First-principles data

Crystal  Space group  experiment  Theory  Remark  Cell volume per atom [Å³ per atom]
rock-salt MnO  Fm3̄m  volume 10.99 Å³/atom (diffraction)  GGA-PBE  not the ground state  11